compound & space group & case & method & result & experimental value \\
\hline
CsThBrCl4 & P21/c, #14 & - & r2SCAN+rVV10 & volume per atom 33.8 Å³/atom & - \\
vacancy-ordered double perovskite cesium hexachlorostannate(IV) & - & - & DFT (PBE) & volume per atom 34.5 Å³/atom & volume 30.78 Å³/atom (diffraction) \\
trigonal kalsilite (KAlSiO4) & - & - & HSE06 hybrid DFT & calculated bandgap 6.30 eV & - \\
LiMnN2 & I-42d, #122 & - & r2SCAN meta-GGA & largest atomic magnetic moment 1.48 μ_B; magnetization 0.00 T; absolute DOS spin polarization at EF 0.0 %; energy gain of the FM state over the most stable alternative spin configuration -8 meV per magnetic atom & - \\
orthorhombic TiPd martensite & - & - & r2SCAN meta-GGA & volume per atom 15.5 Å³/atom & TiPd (Pm-3m): volume 16.08 Å³/atom (diffraction) \\
Sr4ZrRu3O12 & P21/c & - & HSE06 hybrid DFT & HSE06 band gap 1.26 eV & - \\
iron(III) tantalate & C2/m, #12 & - & r2SCAN meta-GGA & ρ_calc 6.52 g/cc; cohesive energy 6.46 eV/atom & - \\
LiCrVCl6 & R3 & - & r2SCAN+rVV10 & ρ_calc 2.87 g/cc; cohesive energy 3.80 eV/atom & - \\
terbium chromate(V) & I41/amd, #141 & bands: r2scan & r2SCAN meta-GGA & W (frontier d-orbital bandwidth) 1.05 eV; largest hopping integral in the frontier d bands 0.085 eV; dimensionality of the strong-hopping network 3; variation in orbital energy among the frontier d orbitals 0.04 eV & - \\
Li3MoAl2 & P4/nmm, #129 & no spin & r2SCAN meta-GGA & ΔEf -0.06 eV/atom & - \\
yttrium(III) iodide & R-3, #148 & - & r2SCAN+D4 & ρ_calc 4.48 g/cc; E_compound − E_competing phases -217 meV atom⁻¹ & density 4.62 g/cm³ (trigonal) \\
CrB2O6 & I-42m, #121 & - & r2SCAN meta-GGA & ΔEf -2.05 eV/atom & - \\
EuGdN2 & P4/mmm, #123 & - & r2SCAN meta-GGA & volume per atom 15.7 Å³/atom & - \\
CuMn2Sb2O6(OH)4 & P21/c, #14 & - & PBE0 & calculated bandgap 3.10 eV & - \\
ThV2O6 & C2/m, #12 & - & r2SCAN meta-GGA & volume per atom 12.2 Å³/atom & - \\
BaNiCrF7 & Imma, #74 & - & DFT (PBE) & ΔEf -2.72 eV/atom & - \\